When Hg2ZnSe3 (C2) is calculated with PBE+D3, the mean electron effective mass is 0.45 m_e. We ran MACE-MPA-0 (machine-learned potential) on ZnGeO3 (C2/m) and found that its volume is 11.0 Å³/atom. When cobalt monoboride (Pnma) (under 2.5 GPa) is calculated with r2SCAN, the volume is 7.5 Å³/atom. Experiment gives CoB (Pnma) at ambient pressure a volume of 7.86 Å³/atom (diffraction). When Ge4Si3 (R3m) (-2.4% (0001) biaxial strain) is calculated with Tersoff (force field), the volume is 20.7 Å³/atom. When Sc3Al2N5 (R-3m) (-3% (0001) biaxial strain) is calculated with AM05, the volume is 9.6 Å³/atom. When SnMoS4 (Cm) (uniaxial strain ε = +1.6% along [010]) is calculated with PBE+D3(BJ), the density of states within about 0.2 eV of the Fermi level is 0.312 states/eV per atom, the energy relative to the unstrained cell is 1.717 meV/atom and the uniaxial stress, positive in tension is 1.966 GPa. When TiPdSi2 (P2_1/m) is calculated with PBEsol, the shortest distance from Ti to its first shell of neighbours is 2.554 Å and the longest distance from Ti to its first shell of neighbours is 2.737 Å. When Sc3BSn (Pm-3m) (in the Sc3BPb lattice) is calculated with PBEsol, the longitudinal speed of sound in a polycrystal is 6.335 km/s, the transverse speed of sound in a polycrystal is 3.998 km/s and the elastic Debye temperature is 483.7 K. When a 2D slab of ScBCO (in the InBCO lattice) is calculated with PBE (remark: doubtful), the electron affinity is 4.35 eV. When AgIn (P-6m2) (uniaxial strain ε = +1.5% along [11-20]) is calculated with LDA+SOC, the density of states within about 0.2 eV of the Fermi level is 0.322 states/eV per atom and the mean Fermi velocity is 10.76 10⁵ m/s. When Li2TaNbO6 (Fm-3m) is calculated with PBEsol, the lowest optical phonon at the zone centre (negative if imaginary) is -226.2 cm⁻¹, the mean electronic relative permittivity is 5.743, the long-wavelength refractive index (mean over directions) is 2.397 and the birefringence (extraordinary less ordinary index) is 0.000. When CaCdAsBr (Pmm2) (under 2 GPa) is calculated with PBE, the lowest optical phonon at the zone centre (negative if imaginary) is 18.36 cm⁻¹. We ran PW91 on B1 lead(II) selenide and found that its volume is 29.8 Å³/atom. Experimentally, it has a volume of 28.67 Å³/atom (298 K, diffraction). When Cd2SeTe (P3m1) (-1.5% (11-20) biaxial strain) is calculated with Stillinger-Weber (force field) (remark: without LO-TO splitting), the highest zone-center phonon frequency is 246 cm-1. When beta-quartz silicon dioxide is calculated with PET-MAD-S 1.6 (machine-learned potential), the volume is 13.7 Å³/atom. In the lab, it shows a volume of 13.23 Å³/atom (diffraction). When Co2Cu3 (R-3m) is calculated with PBE, the calculated band gap is 0.00 eV. We ran MACE-MPA-0+D3(BJ) (machine-learned potential) on 8H-silicon carbide (+1.5% uniaxial deformation along [11-20], cell otherwise fixed) and found that its energy relative to the unstrained cell is 3.250 meV/atom and its uniaxial stress, positive in tension is 6.657 GPa. When Cu2NiSn (Pm) is calculated with LDA, the formation energy is -0.09 eV/atom. Experiment gives Cu2NiSn (alloy, Fm-3m) a formation enthalpy of -56.39 kJ/mol (298 K, tin solution drop calorimetry). When Li6O2ClBr (P4/mmm) is calculated with MACE-MPA-0 (machine-learned potential), the bulk modulus is 57 GPa. We ran r2SCAN on elpasolite Cs2NaBiF6 (Fm-3m) (on the lattice of Cs2NaYF6) and found that its hole mass (harmonic mean over directions) is 5.611 m_e. When MgZnGe2O6 (R3) is calculated with PBEsol, the calculated band gap is 2.96 eV. When lithium aluminum oxide (P4_12_12) is calculated with PBE, the volume is 10.9 Å³/atom. When it is measured, the volume is 10.52 Å³/atom (diffraction). We ran PBEsol on Rb2AgInCl6 double perovskite and found that its volume is 27.4 Å³/atom. When W7Mo (C2/m) is calculated with PET-OMAD-S (machine-learned potential), the volume is 15.7 Å³/atom.